First-principles data

Al3CoRhRu [P3m1, No. 156], (11-20) surface plane, film thickness 8.3 Å
functional: HSE06
mean density of states in a window of roughly ±0.2 eV centred on EF: 0.348 states/eV per atom

TiPdGe [P-6m2]
functional: LDA
mean density of states in a window of roughly ±0.2 eV centred on EF: 0.595 states/eV per atom
mean Fermi speed: 3.337 10⁵ m/s

DyGe2Mn2 [I4/mmm, No. 139]
functional: HSE06
mean density of states in a window of roughly ±0.2 eV centred on EF: 0.381 states/eV per atom
DOS spin polarization near EF: -38.72 %
maximum local spin moment: 5.063 μB
experiment: ordered moment 10.2 μB (for Dy, neutron diffraction)

Co2Y2Zr [Immm, No. 71], (100) surface plane, film thickness 5.6 Å
functional: PBEsol
mean density of states in a window of roughly ±0.2 eV centred on EF: 1.282 states/eV per atom

Ga4Ir3Pt [P4/mmm, No. 123]
functional: PBEsol
mean density of states in a window of roughly ±0.2 eV centred on EF: 0.243 states/eV per atom
GH: 59.61 GPa
E_Hill: 164.5 GPa
elastic stiffness c11: 388.4 GPa
elastic stiffness c12: 110.8 GPa
elastic stiffness c13: 195.3 GPa

Pd6AuIn5 [Immm], (001) surface, 13.6 Å film
functional: PBEsol
mean density of states in a window of roughly ±0.2 eV centred on EF: 0.429 states/eV per atom

Ag2Al [Cm, No. 8], (010) surface plane, film thickness 8.7 Å
functional: HSE06
remark: doubtful
mean density of states in a window of roughly ±0.2 eV centred on EF: 0.261 states/eV per atom

La3N6Ti2, (101) surface slab, approximately 8 Å thick, indexed in the ordered unit cell, with Zr on the outermost Ti sites
functional: PBEsol
mean density of states in a window of roughly ±0.2 eV centred on EF: 0.366 states/eV per atom

manganese ditelluride [P-3m1, No. 164], nanosheet, 2-layer
functional: rVV10
mean density of states in a window of roughly ±0.2 eV centred on EF: 0.625 states/eV per atom
DOS spin polarization near EF: 0.04 %
maximum local spin moment: 3.044 μB
magnetocrystalline anisotropy energy (MAE, easy axis positive): 0.085 meV per atom
magnetocrystalline anisotropy energy per unit film area (positive for an easy axis): 0.647 mJ/m²
M_orb for the most magnetic atomic species: 0.074 μB

Ni2PtRh [I-4m2, No. 119], (100) surface plane, film thickness 7.3 Å
functional: PBEsol
mean density of states in a window of roughly ±0.2 eV centred on EF: 1.875 states/eV per atom
DOS spin polarization near EF: -19.23 %
maximum local spin moment: 0.560 μB

Hf3Ru2Ir [P4/mmm]
functional: HSE06
mean density of states in a window of roughly ±0.2 eV centred on EF: 0.354 states/eV per atom

LaRhPdP2 [P4/nmm], (100) surface, 4.2 Å film
functional: TM
mean density of states in a window of roughly ±0.2 eV centred on EF: 0.858 states/eV per atom